Calculations on SnSiO4 in P-421m with rigid-ion Morse (force field) yield a Voigt–Reuss–Hill shear modulus of 122.0 GPa, a polycrystalline Young's modulus (Hill) of 314.7 GPa, a single-crystal elastic constant C11 of 377.4 GPa, a single-crystal elastic constant C12 of 169.2 GPa, a single-crystal elastic constant C13 of 160.6 GPa and a single-crystal elastic constant C33 of 535.3 GPa.
With PBE, we obtain for YNi₂B₂ in C2/c a largest local spin magnetic moment μ_spin of 0.000 μB.
Calculations on W₅Ir in Cmmm (7.5 GPa) with PBEsol yield an electronic density of states near the Fermi level (within about 0.2 eV) of 0.836 states/eV per atom.
Calculations on PbSi₃C₂Ge₂ in Cmm2 (uniaxial [001] strain of -3%) with PBE yield an electronic density of states near the Fermi level (within about 0.2 eV) of 0.312 states/eV per atom, a total energy per atom referenced to zero strain of 4.318 meV per atom and a uniaxial stress (tension positive) of -2.713 GPa.
Calculations on Ti₂Ga in P6₃/mmc with PBEsol yield an electronic density of states near the Fermi level (within about 0.2 eV) of 1.152 states/eV per atom.
With PBE, we obtain for M'-YTaO₄ (7.5 GPa) a lattice constant a of 5.093 angstrom, a length of lattice vector b of 5.383 angstrom, a lattice constant c of 5.277 angstrom, a calculated density of 7.713 g/cc, an avg. NN distance rNN of 1.977 angstrom and a shortest Y–neighbor distance in the first coordination shell of 2.277 angstrom. Measurements on YTaO4 (M' monoclinic, P2/c) find a density of 7.55 g/cm³ (lightly doped phosphor). Measurements on YTaO4 (P2/c) find a = 5.109, c = 5.296 Å (powder, synchrotron X-ray diffraction, on the paper's own axes).
With GW (G₀W₀@PBE), we obtain for NaCaP in P6̄2m a theoretical Eg of 2.30 eV.
With LDA, we obtain for ScLuO3 in P3m1 an atomic volume of 11.3 A^3/atom.
Calculations on Ca₂AuGaO₄ in P4/mmm with MACE-MPA-0 (machine-learned potential) yield an atomic volume of 13.5 A^3/atom.
With PBE, we obtain for Ni2PI in Cm (+3.6% biaxial strain in the (001) plane, other dimensions held) an avg. NN distance rNN of 2.370 angstrom, a shortest I–neighbor distance in the first coordination shell of 2.564 angstrom and a longest I bond length in the first coordination shell of 2.564 angstrom.
Calculations on TiSSe in P6̄m2 with LDA (remark: doubtful) yield an electronic density of states near the Fermi level (within about 0.2 eV) of 0.391 states/eV per atom.
With r2SCAN, we obtain for WCo₃PtFe₃ in P4̄m2 (remark: doubtful: it includes the strain energy of another functional's geometry) a formation energy from the elements of 0.08 eV atom⁻¹.
Calculations on L10 NiFe in P4/mmm with PBE yield a net magnetization of 1.57 Bohr magnetons per atom. In experiments on Fe0.5Ni0.5 (alloy, Fm-3m), the saturation moment per atom is 1.69 μB (experimental value quoted from Swartzendruber et al.).
With MACE-MPA-0 (machine-learned potential), we obtain for In₂TeP in Imma an atomic volume of 29.3 A^3/atom.
Calculations on Ga₂MoO₆ in P4₂/mnm with PBE yield a lattice constant a of 4.643 angstrom, a lattice constant c of 8.942 angstrom, a calculated density of 5.710 g/cc and an avg. NN distance rNN of 1.937 angstrom.
With PBE, we obtain for Ni₉Al₂Ge in P4/mmm (ε_biax = +2.25% in the (100) plane) (remark: doubtful) an electronic density of states near the Fermi level (within about 0.4 eV) of 0.812 states/eV per atom.